Calculated properties

ordered Sb2Se1.5Te1.5 in No. 6, nanosheet, 2-layer
functional: PBE+D3(BJ)
mean distance to the nearest neighbour: 2.781 Å
height between the outermost atoms: 24.24 Å
mean spacing of the layers: 12.38 Å

Hf3ZrN4 in I4/mmm
functional: RPBE
density of states within about 0.4 eV of the Fermi level: 0.318 states/eV per atom

Ga2La in No. 191
functional: r²SCAN+D3(BJ)
density of states within about 0.2 eV of the Fermi level: 0.453 states/eV per atom
mean Fermi velocity: 5.198 10⁵ m/s

L12 InLa3, (111)-oriented surface, thickness t = 14.7 Å
functional: r²SCAN
work function: 3.04 eV

AsIn3P2 in No. 119, (100)-oriented surface, thickness t = 4.3 Å
functional: GGA-PBE
ionization energy: 5.23 eV

antifluorite K2S, neutral lithium interstitial, 24-atom host supercell, K-rich regime
functional: TPSS
remark: doubtful: it includes the strain energy of another functional's geometry
formation energy: 1.50 eV

SiGe3C4 in Pm-3m
functional: MACE-MPA-0 (machine-learned potential)
bulk modulus: 187 GPa

ordered Sc0.8Al0.2N in No. 71, (010)-oriented surface, thickness t = 8.9 Å
functional: GGA-PBEsol
calculated band gap: 0.28 eV

Ge2PbSi in No. 160
functional: PET-MAD-S 1.6 (machine-learned potential)
remark: without LO-TO splitting
highest zone-center phonon: 369 cm⁻¹

AuCuSb2 in No. 164, (10-10)-oriented surface, thickness t = 3.7 Å
functional: GGA-PBE
remark: doubtful: it includes the strain energy of another functional's geometry
surface energy: 0.24 J/m²

rutile-type O2Zr in No. 136, (001)-oriented surface, thickness t = 8.1 Å
functional: HSE06@PBE
calculated smallest direct gap: 4.995 eV
lab value: bulk O2Zr (monoclinic, P21/c): smallest direct gap = 5.3 eV (electron energy loss spectroscopy)

Ag2LiZn in No. 123
functional: AM05
volume: 14.8 Å³ per atom

Pt2Si in No. 139, (100)-oriented surface, thickness t = 4.0 Å
functional: WC
work function: 5.39 eV
lab value: Pt2Si (I4/mmm): work function = 5.6 eV (approximate mid-value of reported values)

alpha-cristobalite-like CO2, (001)-oriented surface, thickness t = 9.9 Å
functional: BLYP
remark: doubtful: it includes the strain energy of another functional's geometry
surface energy: -0.93 J/m²

ordered Hf0.5Zr0.25Ti0.25N in No. 47
functional: GGA-PBE
remark: doubtful: it includes the strain energy of another functional's geometry
formation energy: -1.85 eV per atom

ordered Sc0.6In0.2Ga0.2N in No. 8, neutral nitrogen self-interstitial, supercell of 30 atoms
functional: GGA-PBEsol
net spin moment of the cell: 1 μB
largest spin moment on one atom: 0.258 μB

AlInPO5 in P1
functional: SevenNet-l3i5+D3(BJ) (machine-learned potential)
shear modulus (Hill average): 40.69 GPa
Young's modulus (Hill average): 101.3 GPa
highest zone-centre vibration of the computed cell: 1081 cm⁻¹
energy of mixing from In2PO5 and Al2PO5 in the P-1 structure: -36.44 meV/atom
Poisson's ratio (Hill average): 0.244
longitudinal speed of sound in a polycrystal: 5.208 km/s

ordered GeSe0.75S0.25, nanosheet
functional: LDA+SOC
remark: doubtful: it includes the strain energy of another functional's geometry
energy of mixing from GeSe and GeS as such sheets: 3.694 meV/atom

Ge2Si3Sn in No. 8
functional: r²SCAN
volume: 23.2 Å³ per atom

MgO4Sn3 in No. 8, nanosheet, 1 layer thick
functional: PBE+D3(BJ)
cleavage energy: 0.74 J/m²

RhO2 in P42/mnm, (001) surface, 6.2 Å film
functional: GGA-PBEsol
electron affinity: 5.36 eV

AsGa3PSb in No. 8
functional: MACE-MPA-0+D3(BJ) (machine-learned potential)
volume: 23.8 Å³ per atom

SnGeSi in C2/m
functional: GGA-PBEsol
formation energy: 0.07 eV per atom

SeSn, nanosheet
functional: HSE06@PBE
calculated band gap: 1.15 eV

sillimanite (Al2O5Si), substitutional phosphorus impurity at the oxygen site (next to 1 Si), sublattice concentration 1/20
functional: r²SCAN
net spin moment of the cell: 1 μB
largest spin moment on one atom: 0.383 μB

FeTaO4 in P21/c
functional: GGA-PBEsol
remark: not the ground state
volume: 11.1 Å³ per atom

monoclinic AlGaO3 in C2/m
functional: GGA-PBEsol
volume: 9.9 Å³ per atom

B2LuRu3 in No. 191
functional: GGA-PBEsol
lattice constant a: 5.417 Å
lattice constant c: 2.993 Å
density: 10.91 g/cm³
mean distance to the nearest neighbour: 2.302 Å
mean distance from Ru to its 4 nearest neighbours: 2.164 Å
lab value: a = 5.448, c = 3.014 Å (powder X-ray diffraction)

ordered Sr0.5Ca0.5TiO3 in No. 121, substitutional antimony impurity at the titanium site, sublattice concentration 1/8
functional: GGA-PBEsol
remark: doubtful: the moment doesn't fit the electron count, so bands are partly filled on this k-mesh
net spin moment of the cell: 0.505 μB
largest spin moment on one atom: 0.111 μB

Al2Ga3InSb6 in No. 157
functional: GGA-PBEsol
bulk modulus: 50 GPa

SiTe2 in No. 122
functional: GGA-PBE
formation energy: -0.05 eV per atom

Cs2SnI6 in Fm-3m, (111) surface, 20.9 Å film
functional: HSE06@PBE
calculated smallest direct gap: 1.113 eV